Simulation summary

## trigonal Cu2TiCl6 (P-3)
hybrid DFT (HSE06) results
calculated smallest valence-to-conduction band separation at the same k-point: 1.97 eV

## SrHfO3 (Pnma)
r²SCANh results
calculated smallest valence-to-conduction band separation at the same k-point: 5.67 eV
calculated Eg (with SOC): 5.55 eV
mass per unit volume: 7.68 g/cc
signed distance to the hull of all other phases (positive above): -50 meV atom⁻¹
measured: density 7.6 g/cm³ (orthorhombic perovskite); SrHfO3 (Pnma): band gap 6.1 eV (film, spectroscopic ellipsometry)

## tetragonal BiOI (P4/nmm)
r²SCANh results
calculated smallest valence-to-conduction band separation at the same k-point: 2.74 eV
mass per unit volume: 7.63 g/cc
signed distance to the hull of all other phases (positive above): -21 meV atom⁻¹
measured: smallest direct gap 1.94 eV (298 K, optical absorption), density 7.922 g/cm³ (tetragonal, 298 K)

## triclinic NaH2BS3O12 (P1)
hybrid DFT (HSE06) results
calculated smallest valence-to-conduction band separation at the same k-point: 8.38 eV

## orthorhombic Tl2Au4S3 (Pmmn)
hybrid DFT (HSE06) results
calculated smallest valence-to-conduction band separation at the same k-point: 1.76 eV
mass per unit volume: 9.28 g/cc
signed distance to the hull of all other phases (positive above): -14 meV atom⁻¹

## cubic KSbCl6 (Fm-3m)
hybrid DFT (HSE06) results
calculated smallest valence-to-conduction band separation at the same k-point: 3.06 eV

## rhombohedral RbAgNi2F6 (R32)
r²SCAN+U results
calculated smallest valence-to-conduction band separation at the same k-point: 3.82 eV

## orthorhombic CN2S2F2 (Fmm2)
r²SCAN+D4 results
calculated smallest valence-to-conduction band separation at the same k-point: 1.21 eV

## rhombohedral cesium hexafluorotantalate (R-3)
hybrid DFT (HSE06) results
calculated smallest valence-to-conduction band separation at the same k-point: 8.73 eV

## orthorhombic arsenic trichloride (P2_12_12_1)
hybrid DFT (HSE06) results
calculated smallest valence-to-conduction band separation at the same k-point: 5.33 eV

## cubic BaLa2O4 (Fd-3m), without spin polarization
DFT (r2SCAN) results
calculated smallest valence-to-conduction band separation at the same k-point: 3.95 eV

## NaBa2CuO3 (P4/mmm)
hybrid DFT (HSE06) results
calculated smallest valence-to-conduction band separation at the same k-point: 3.63 eV

## tetragonal Na12O5Cl2 (I4/mmm)
hybrid DFT (HSE06) results
calculated smallest valence-to-conduction band separation at the same k-point: 3.59 eV

## monoclinic MgNiO3 (C2/m)
r²SCAN+U results
calculated smallest valence-to-conduction band separation at the same k-point: 1.43 eV

## tetragonal NaBa2ScO4 (P4/mmm)
hybrid DFT (HSE06) results
calculated smallest valence-to-conduction band separation at the same k-point: 1.98 eV

## zinc blende aluminum phosphide (F-43m)
hybrid DFT (HSE06) results
calculated smallest valence-to-conduction band separation at the same k-point: 4.16 eV
measured: smallest direct gap 3.62 eV

## cubic RbNaHfF6 (F-43m)
hybrid DFT (HSE06) results
calculated smallest valence-to-conduction band separation at the same k-point: 9.46 eV

## triclinic KAlSi2S6 (P1)
hybrid DFT (HSE06) results
calculated smallest valence-to-conduction band separation at the same k-point: 4.41 eV

## orthorhombic Li2CdSiS4 (Pna2_1)
HSEsol results
calculated smallest valence-to-conduction band separation at the same k-point: 3.96 eV
mass per unit volume: 2.89 g/cc
measured: Li2CdSiS4 (Pmn21): band gap 3.76 eV; Li2CdSiS4 (orthorhombic, Pmn21): density 2.88 g/cm³ (X-ray density)

## Mg6RhO8 (Fm-3m)
DFT (r2SCAN) results
calculated smallest valence-to-conduction band separation at the same k-point: 0.20 eV

## PtGeI6 (R-3)
hybrid DFT (HSE06) results
calculated smallest valence-to-conduction band separation at the same k-point: 1.29 eV

## K2CuAs (Cmcm)
hybrid DFT (HSE06) results
calculated smallest valence-to-conduction band separation at the same k-point: 2.02 eV

## trigonal SrMg2Br6 (P-31m)
hybrid DFT (HSE06) results
calculated smallest valence-to-conduction band separation at the same k-point: 5.50 eV

## tetragonal LiH2(BH4) (I4_1md)
hybrid DFT (HSE06) results
calculated smallest valence-to-conduction band separation at the same k-point: 8.11 eV
mass per unit volume: 0.58 g/cc